DFT (r2SCAN) gives 4H-Ag (P63/mmc) (-1.2% uniaxial strain along [11-20]) a lattice constant a of 2.913 Å, a lattice constant c of 9.470 Å, a calculated density of 10.39 g/cm3, an average nearest-neighbour interatomic distance of 2.875 Å, a minimum distance from Ag to its nearest neighbors of 2.875 Å and a d_max from Ag to its first coordination shell of 2.913 Å. Experiment gives unstrained Ag (Fm-3m) a density of 10.5 g/cm³ (bulk). Experiment gives unstrained Ag (P63/mmc) a = 2.886, c = 10 Å (diffraction).

r2SCAN+rVV10 gives TlGaSSe (C2/m) (-1.5% uniaxial strain along [100]) a lattice constant a of 10.57 Å, a lattice parameter b of 3.905 Å, a lattice constant c of 10.16 Å, a calculated density of 6.443 g/cm3, an average nearest-neighbour interatomic distance of 2.517 Å and a minimum distance from Se to its nearest neighbors of 2.650 Å.

DFT (r2SCAN) predicts that SrRh2Zn (R-3m) has a lattice constant a of 4.404 Å, a lattice constant c of 15.84 Å, a calculated density of 6.719 g/cm3 and an average nearest-neighbour interatomic distance of 2.626 Å.

DFT (r2SCAN) predicts that In2Ga3AlAs6 (Pmm2) has a lattice constant a of 4.105 Å, a lattice parameter b of 12.34 Å, a lattice constant c of 5.826 Å, a calculated density of 5.152 g/cm3 and an average nearest-neighbour interatomic distance of 2.488 Å.

hybrid DFT (HSE06) gives BaS2 (Immm) a lattice constant a of 5.390 Å, a lattice parameter b of 5.613 Å, a lattice constant c of 6.046 Å, a calculated density of 3.658 g/cm3, an average nearest-neighbour interatomic distance of 2.460 Å and a minimum distance from S to its nearest neighbors of 2.091 Å. When BaS2 (YbS2 type, C2/c) is measured, the density is 3.84 g/cm³ (single crystal, X-ray density, X-ray diffraction).

r2SCAN+D3(BJ) predicts that 1T-SnSe2 (P = 4 GPa) has a lattice constant a of 3.769 Å, a lattice constant c of 5.806 Å, a calculated density of 6.433 g/cm3, an average nearest-neighbour interatomic distance of 2.683 Å, a minimum distance from Se to its nearest neighbors of 2.683 Å and a d_max from Se to its first coordination shell of 2.683 Å. When SnSe2 (P-3m1) at ambient pressure is measured, a = 3.811, c = 6.137 Å (powder X-ray diffraction). When SnSe2 (trigonal, P-3m1) at ambient pressure is measured, the density is 6.01 g/cm³.

DFT (r2SCAN) predicts that Al3InP2As2 (No. 38) (+2.4% [100] uniaxial strain) has a lattice constant a of 4.104 Å, a lattice parameter b of 8.042 Å, a lattice constant c of 11.22 Å, a calculated density of 3.656 g/cm3, an average nearest-neighbour interatomic distance of 2.434 Å and a minimum distance from P to its nearest neighbors of 2.397 Å.

DFT (r2SCAN) predicts that indium gallium arsenide (In2GaAs3) (No. 156) has a lattice constant a of 4.217 Å, a lattice constant c of 10.36 Å, a calculated density of 5.455 g/cm3 and an average nearest-neighbour interatomic distance of 2.547 Å.

DFT (r2SCAN) predicts that Ga3InNAs3 (No. 6) has a lattice constant a of 5.425 Å, a lattice parameter b of 3.861 Å, a lattice constant c of 7.875 Å, a calculated density of 5.665 g/cm3, an average nearest-neighbour interatomic distance of 2.243 Å and a lattice angle β of the conventional cell of 90.44 °.

DFT (r2SCAN) predicts that tetragonal HfO2 has a lattice constant a of 3.577 Å, a lattice constant c of 5.202 Å, a calculated density of 10.50 g/cm3, an average nearest-neighbour interatomic distance of 2.059 Å, a minimum distance from O to its nearest neighbors of 2.059 Å and a d_max from O to its first coordination shell of 2.059 Å. Experimentally, HfO2 (phase not stated) has a density of 10.108 g/cm³ (X-ray diffraction).

DFT (r2SCAN) gives Be6S5O (P31m) a lattice constant a of 5.743 Å, a lattice constant c of 5.438 Å, a calculated density of 2.463 g/cm3, an average nearest-neighbour interatomic distance of 1.920 Å, a minimum distance from Be to its nearest neighbors of 1.718 Å and a d_max from Be to its first coordination shell of 2.077 Å.

DFT (r2SCAN) gives wurtzite CdO a lattice constant a of 3.666 Å, a lattice constant c of 5.660 Å, a calculated density of 6.474 g/cm3, an average nearest-neighbour interatomic distance of 2.200 Å, a minimum distance from Cd to its nearest neighbors of 2.200 Å and a d_max from Cd to its first coordination shell of 2.229 Å. Experimentally, CdO (halite, Fm-3m) has a density of 8.27 g/cm³ (calculated from molar volume).